Simulation summary

SrLaSi3 in Cmcm was studied in DFT (r2SCAN), where its volume equals 23.8 Å3/atom.
NiAsF in P21 was studied in DFT (r2SCAN), where its volume equals 14.4 Å3/atom.
Rb3Li2GaMo4O16 in I-42d, tetragonal was studied in DFT (r2SCAN), where its volume equals 16.0 Å3/atom. In experiments on it, the volume is 16.09 Å³/atom (296 K, diffraction).
Li2Rh2P in P4/mbm, tetragonal was studied in DFT (r2SCAN), where its volume equals 14.6 Å3/atom.
Within DFT (r2SCAN), Sr2ZrF8 in I-42m, tetragonal is found to have a volume of 15.6 Å3/atom.
Within r²SCAN+rVV10, C20H14Br2O2 in P-1, triclinic is found to have a volume of 10.6 Å3/atom.
Within DFT (r2SCAN), ordered Mg2RhGa0.5Al0.5 in P-6m2, hexagonal is found to have a volume of 17.5 Å3/atom.
CaAg2GaAl in Imm2 was studied in DFT (r2SCAN), where its volume equals 20.7 Å3/atom.
Co2NiAl4 in R-3m was studied in DFT (r2SCAN), where its volume equals 12.7 Å3/atom.
Ca2NiWO6 in C2/m, monoclinic was studied in r²SCAN+U, where its volume equals 11.6 Å3/atom. When Ca2NiWO6 (P21/c) is measured, the volume is 11.50 Å³/atom (diffraction).
Within DFT (r2SCAN), VCr2Ga in P42/mmc, tetragonal is found to have a volume of 13.5 Å3/atom.
Within DFT (r2SCAN), CoNi2Pt8 in C2/m, monoclinic is found to have a volume of 14.3 Å3/atom.
Within DFT (r2SCAN), LiAgP2 in Cc is found to have a volume of 17.9 Å3/atom.
Within DFT (r2SCAN), Y2ScNi in Pnma, orthorhombic is found to have a volume of 24.4 Å3/atom.
ZnHCl in P21/c, monoclinic was studied in r²SCAN+rVV10, where its volume equals 17.6 Å3/atom.
La3RhGe2 in Pnma, orthorhombic was studied in DFT (r2SCAN), where its volume equals 26.7 Å3/atom.
Pt9ZnSb2 in P4/mmm, tetragonal was studied in DFT (r2SCAN), where its volume equals 16.0 Å3/atom.
Within r²SCAN+U, FeV4O12 in P1, triclinic is found to have a volume of 13.9 Å3/atom.
Within DFT (r2SCAN), Ca2Y3Si3O13 in P63/m, hexagonal is found to have a volume of 12.4 Å3/atom.
NaLi2LaCl6 in R3, rhombohedral was studied in DFT (r2SCAN), where its volume equals 24.0 Å3/atom.
Within DFT (r2SCAN), Ta6Nb in R-3 is found to have a volume of 18.1 Å3/atom.
Within DFT (r2SCAN), Y2Pd2Au in P4/mbm is found to have a volume of 21.1 Å3/atom.
C32H36Al2Cl2CrN2S2 in P-1 was studied in r²SCAN+rVV10, where its volume equals 10.3 Å3/atom.
Rb3InNp2S6 in C2/m, monoclinic was studied in r²SCAN+rVV10, where its volume equals 27.7 Å3/atom.
Within DFT (r2SCAN), LaNiIn4 in Pmma, orthorhombic is found to have a volume of 23.1 Å3/atom. Measurements on LaNiIn4 (Cmcm) find a volume of 22.78 Å³/atom (diffraction).
Bi2InO5 in Pnma, orthorhombic was studied in DFT (r2SCAN), where its volume equals 14.8 Å3/atom.
Within DFT (r2SCAN), Ca3In2Sn in Cmmm, orthorhombic is found to have a volume of 28.3 Å3/atom.
Tl2PrPmSe4 in P2/m, monoclinic was studied in r²SCAN+rVV10, where its volume equals 30.4 Å3/atom.
Within DFT (r2SCAN), Y6Rh2Ge in Immm, orthorhombic is found to have a volume of 25.4 Å3/atom.
InGa5I6 in C2/m, monoclinic was studied in r²SCAN+rVV10, where its volume equals 35.3 Å3/atom.
YCdInS4 in Imma, orthorhombic was studied in DFT (r2SCAN), where its volume equals 24.4 Å3/atom.
Within r²SCAN+rVV10, C4H6S3 in P21/c is found to have a volume of 11.9 Å3/atom. As measured, C4H6S3 (P21/c) has a volume of 12.31 Å³/atom (150 K, diffraction).